DFT results

We ran LDA on monoclinic CdZnV2O7 (#5) (remark: doubtful) and found that its lattice parameter a is 6.638 Å, its b is 8.530 Å, its unit cell dimension c is 4.881 Å and its ⟨d_NN⟩ is 1.758 Å. When monoclinic GaAl6P7 (#8) ((010) plane strained biaxially by -3%) is calculated with r2SCAN, the lattice parameter a is 16.36 Å, the b is 3.952 Å, the unit cell dimension c is 9.196 Å, the density is 2.701 g/cm3, the ⟨d_NN⟩ is 2.325 Å and the distance from gallium to the closest atom in its first coordination shell is 2.324 Å. We ran PBEsol on a two-dimensional (2D) nanosheet of ordered MoSe0.5S1.5 (uniaxially strained by -2.4% along a shortest lattice vector) and found that its lattice parameter a is 3.095 Å, its b is 5.517 Å, its ⟨d_NN⟩ is 2.400 Å, its height difference Δz between the highest and lowest atoms is 3.293 Å, its distance from molybdenum to the closest atom in its first coordination shell is 2.377 Å and its longest Mo–neighbour distance in the first coordination sphere is 2.524 Å. Measurements on LiNbO3 (R-3c) find a = 5.138, c = 13.499 Å (diffraction). Measurements on LiNbO3 (R3c) find a density of 4.7 g/cm³ (single crystal, Li-deficient). When paraelectric lithium niobate (#167) is calculated with PBEsol, the lattice parameter a is 5.183 Å, the unit cell dimension c is 13.65 Å, the density is 4.638 g/cm3, the ⟨d_NN⟩ is 1.970 Å and the shortest Nb nearest-neighbor distance is 1.981 Å. We ran PBE+D3(BJ) on trigonal ordered In0.25Ga0.75S (#156) (uniaxially strained by -3% along [1-100]) and found that its lattice parameter a is 3.594 Å, its unit cell dimension c is 15.69 Å, its density is 4.197 g/cm3, its ⟨d_NN⟩ is 2.381 Å, its distance from gallium to the closest atom in its first coordination shell is 2.347 Å and its longest Ga–neighbour distance in the first coordination sphere is 2.616 Å. Experimentally, unstrained Fe3Sn (P63/mmc) has a = 5.462, c = 4.349 Å (powder XRD). When D019 Fe3Sn ((0001) plane strained biaxially by +0.5%) is calculated with PBE, the lattice parameter a is 5.491 Å, the unit cell dimension c is 4.295 Å, the density is 8.476 g/cm3, the ⟨d_NN⟩ is 2.542 Å, the distance from tin to the closest atom in its first coordination shell is 2.750 Å and the longest Sn–neighbour distance in the first coordination sphere is 2.766 Å. When tetragonal La2Cu2V3O10 (#139) is calculated with PBE+U, the lattice parameter a is 3.945 Å and the unit cell dimension c is 25.77 Å. When FeInO3 (R32) (at 4 GPa) is calculated with PBEsol, the lattice parameter a is 5.246 Å, the unit cell dimension c is 13.89 Å, the density is 6.582 g/cm3 and the ⟨d_NN⟩ is 2.009 Å. We ran PBEsol on orthorhombic ordered Ge0.8Si0.2 (#74) ((001) plane strained biaxially by +3%) and found that its lattice parameter a is 4.098 Å, its b is 4.100 Å, its unit cell dimension c is 27.32 Å, its density is 4.611 g/cm3, its ⟨d_NN⟩ is 2.456 Å and its distance from silicon to the closest atom in its first coordination shell is 2.411 Å. When trigonal BeZnSe2 (#156) is calculated with PBEsol, the lattice parameter a is 3.798 Å, the unit cell dimension c is 6.290 Å, the density is 4.910 g/cm3, the ⟨d_NN⟩ is 2.284 Å, the distance from zinc to the closest atom in its first coordination shell is 2.393 Å and the longest Zn–neighbour distance in the first coordination sphere is 2.426 Å. When orthorhombic CoCuGeSi (#26) (uniaxially strained by -1.2% along [010]) is calculated with PBEsol, the lattice parameter a is 3.429 Å, the b is 5.662 Å, the unit cell dimension c is 5.299 Å, the density is 7.205 g/cm3, the ⟨d_NN⟩ is 2.305 Å and the distance from germanium to the closest atom in its first coordination shell is 2.332 Å. When RuCoSi4 (R-3m) (at 20 GPa) is calculated with r2SCAN, the lattice parameter a is 3.608 Å, the unit cell dimension c is 20.00 Å, the density is 6.018 g/cm3, the ⟨d_NN⟩ is 2.239 Å, the distance from cobalt to the closest atom in its first coordination shell is 2.189 Å and the longest Co–neighbour distance in the first coordination sphere is 2.245 Å. When orthorhombic ordered Li4Si0.5Ge0.5O4 (#38) is calculated with PBE, the lattice parameter a is 6.023 Å, the b is 7.736 Å, the unit cell dimension c is 7.372 Å, the density is 2.748 g/cm3 and the ⟨d_NN⟩ is 1.823 Å. When hexagonal Cs2RbV2F9 (#194) is calculated with PBE+U, the lattice parameter a is 6.338 Å and the unit cell dimension c is 15.51 Å. We ran PBEsol on rhombohedral MoRh (#166) ((0001) plane strained biaxially by +2%) and found that its lattice parameter a is 2.776 Å, its unit cell dimension c is 13.29 Å, its density is 11.18 g/cm3, its ⟨d_NN⟩ is 2.733 Å, its distance from rhodium to the closest atom in its first coordination shell is 2.733 Å and its longest Rh–neighbour distance in the first coordination sphere is 2.776 Å. As measured, Ba2PdO3 (Immm) has a = 3.836, b = 4.08, c = 13.335 Å (powder X-ray diffraction, on the paper's own axes). When orthorhombic Ba2PdO3 (#71) ((001) plane strained biaxially by -1.5%) is calculated with r2SCAN, the lattice parameter a is 3.786 Å, the b is 4.043 Å, the unit cell dimension c is 13.44 Å, the density is 6.928 g/cm3, the ⟨d_NN⟩ is 2.262 Å and the distance from palladium to the closest atom in its first coordination shell is 2.021 Å. In the lab, unstrained FeNi (tetrataenite, P4/mmm) shows a density of 8.28 g/cm³. In the lab, unstrained FeNi (tetrataenite, tetraauricupride type, P4/mmm) shows a = 2.533, c = 3.582 Å (primitive tetragonal cell, Z=1). When L10 FeNi (#123) ((001) plane strained biaxially by +1%) is calculated with PBEsol, the lattice parameter a is 2.492 Å, the unit cell dimension c is 3.499 Å, the density is 8.755 g/cm3, the ⟨d_NN⟩ is 2.483 Å, the distance from iron to the closest atom in its first coordination shell is 2.483 Å and the longest Fe–neighbour distance in the first coordination sphere is 2.492 Å. We ran PBE+U on FeCoSb2O8 (Imm2) and found that its lattice parameter a is 6.583 Å, its b is 6.605 Å and its unit cell dimension c is 6.239 Å. We ran PBE on SbInS2Te (Imm2) and found that its lattice parameter a is 7.809 Å, its b is 9.077 Å, its unit cell dimension c is 9.728 Å, its density is 4.126 g/cm3 and its ⟨d_NN⟩ is 2.589 Å. When Al3B5N8 (P3m1) (at 1 GPa) is calculated with PBE+D3(BJ), the lattice parameter a is 2.614 Å, the unit cell dimension c is 25.62 Å, the density is 2.706 g/cm3, the ⟨d_NN⟩ is 1.633 Å, the distance from nitrogen to the closest atom in its first coordination shell is 1.509 Å and the longest N–neighbour distance in the first coordination sphere is 2.012 Å. We ran PBE on hexagonal SrScCu10 (#191) (under 8 GPa) and found that its lattice parameter a is 4.944 Å, its unit cell dimension c is 8.039 Å, its density is 7.495 g/cm3, its ⟨d_NN⟩ is 2.516 Å, its distance from copper to the closest atom in its first coordination shell is 2.437 Å and its longest Cu–neighbour distance in the first coordination sphere is 2.493 Å. When Nb2O5 (phase not stated) is measured, the density is 4.568 g/cm³ (single crystal, specific gravity, crystals from hydrosulphate fusion). When orthorhombic niobium pentoxide (#65) is calculated with PBE, the lattice parameter a is 3.851 Å, the b is 13.18 Å, the unit cell dimension c is 3.881 Å, the density is 4.481 g/cm3, the ⟨d_NN⟩ is 1.943 Å and the distance from niobium to the closest atom in its first coordination shell is 1.910 Å. In experiments on CaNiGeH (P4/nmm), a = 3.999, c = 7.76 Å (diffraction). We ran PBEsol on tetragonal CaNiGeH (#129) and found that its lattice parameter a is 3.948 Å, its unit cell dimension c is 7.561 Å, its density is 4.859 g/cm3, its ⟨d_NN⟩ is 2.303 Å, its distance from hydrogen to the closest atom in its first coordination shell is 2.283 Å and its longest H–neighbour distance in the first coordination sphere is 2.283 Å. When rhombohedral Ba3AsPO8 (#160) (uniaxially strained by +3% along [0001]) is calculated with r2SCAN, the lattice parameter a is 5.657 Å, the unit cell dimension c is 21.80 Å, the density is 5.325 g/cm3, the ⟨d_NN⟩ is 1.878 Å, the distance from oxygen to the closest atom in its first coordination shell is 1.542 Å and the longest O–neighbour distance in the first coordination sphere is 1.704 Å.